When Sn4Se3SC4N4F4 (space group Pm, no. 6) (biaxial ε∥ = -0.75%, (001) plane) is calculated with r²SCAN+rVV10, the longest center-to-vertex distance in the F coordination polyhedron is 2.543 Å and the out-of-plane strain normal to (001) is 1.196 %. When K2LiCrH6 (space group P-3m1, no. 164) is calculated with CAM-B3LYP, the maximum site-projected spin moment is 2.951 Bohr magnetons. When Co3Zn2B2 (space group Cmmm, no. 65) (fixed Co3Al2B2 cell) is calculated with DFT-HSE06 (remark: doubtful: the cell isn't fully relaxed), the magnetic moment is 0.54 μB/atom. When Pd7Al3 (space group C2/m, no. 12) is calculated with DFT-PBEsol, the electronic density of states near the Fermi level (within about 0.2 eV) is 0.304 states/eV per atom, the G_VRH is 64.30 GPa, the Young's modulus E in the Hill approximation is 172.7 GPa, the Poisson's ratio νH in the Hill approximation is 0.343, the polycrystalline longitudinal sound velocity is 5.277 km s⁻¹ and the transverse wave speed cT in a polycrystalline solid is 2.580 km s⁻¹. We ran HISS+SOC on Bi2O2Se (space group I4/mmm, no. 139) (sheared by +1.5% between the [001] and [100] axes) (remark: doubtful) and found that its directional harmonic mean hole mass ⟨1/mh*⟩⁻¹ is 0.451 m_e. Measurements on unstrained Bi2O2Se (I4/mmm) find a hole mass of 0.3 m_e (single crystal, transverse, ARPES). We ran evGW@r²SCAN on ScGa2Al4P7 (space group Imm2, no. 44) and found that its calculated bandgap energy is 2.17 eV. We ran optPBE-vdW on ScZnIn2 (space group P4/mmm, no. 123) and found that its atomic volume is 21.1 Å³/atom. When LiF5 (space group I41/amd) is calculated with r²SCAN+D3(BJ) (remark: doubtful: it includes the strain energy of another functional's geometry), the ΔHf is -0.81 eV atom⁻¹. When CuAuSn (space group R-3m) is calculated with DFT-PBEsol, the electronic density of states near the Fermi level (within about 0.2 eV) is 0.343 states/eV per atom. We ran DFT-r2SCAN on Ga6AlN3As4 (space group Imm2) and found that its longest center-to-vertex distance in the As coordination polyhedron is 2.390 Å. When C15H7Cl2N4O2 (space group P21/c) (at 1 GPa) is calculated with rVV10, the calculated bandgap energy is 0.26 eV. When AuAgCl6 (space group P312, no. 149) (external pressure of 1 GPa) is calculated with DFT-HSE06, the calculated direct gap Eg,dir is 1.257 eV. When C14H4S12 (space group P21, no. 4) (under uniaxial strain of -2.4% in the [100] direction, other dimensions fixed) is calculated with HSE06+D3, the calculated direct gap Eg,dir is 2.161 eV. When K2NaGeOF5 (space group I4mm) is calculated with SevenNet-l3i5 (machine-learned potential) (remark: without LO-TO splitting), the highest phonon wavenumber at q = 0 (without LO–TO splitting) is 806 1/cm. We ran DFT-HSE06 on Mg2Zn3Te5 (space group Imm2, no. 44) and found that its calculated direct gap Eg,dir is 2.489 eV. When C10H12N2O8S2 (space group P-1, no. 2) is calculated with MS2 (remark: doubtful: it includes the strain energy of another functional's geometry), the ΔHf is -0.41 eV atom⁻¹. When Ni2Ga2Se5 (space group P-3m1, no. 164) is calculated with DFT (LDA), the elastic tensor component C33 is 60.29 GPa, the elastic tensor component C44 is 13.36 GPa and the Poisson's ratio νH in the Hill approximation is 0.286. When MgZn3STe3 (space group Amm2, no. 38) (under uniaxial strain of +2% in the [100] direction, other dimensions fixed) is calculated with BLYP, the calculated direct gap Eg,dir is 0.575 eV. We ran PET-MAD-S 1.6 (machine-learned potential) on CaK2I4 (space group C2/m) (remark: without LO-TO splitting) and found that its highest phonon wavenumber at q = 0 (without LO–TO splitting) is 180 1/cm. We ran EAM (force field) on Mg2NiCu3 (space group R-3m, no. 166) (remark: without LO-TO splitting) and found that its highest phonon wavenumber at q = 0 (without LO–TO splitting) is 290 1/cm. When K2Na2PoSe (space group P4/nmm, no. 129) is calculated with DFT-r2SCAN, the atomic volume is 32.9 Å³/atom. When Sr2Zr3O8 (space group C2/m, no. 12) (external pressure of 8 GPa) is calculated with r²SCAN+D3(BJ)-ATM, the electron effective mass m* is 1.22 m_e. We ran DFT-PBEsol on SnCdO2 (space group P21/m, no. 11) and found that its atomic volume is 16.9 Å³/atom. When HfSnPt2S8 (space group C2/m) is calculated with DFT-r2SCAN, the ΔHf is -0.76 eV atom⁻¹.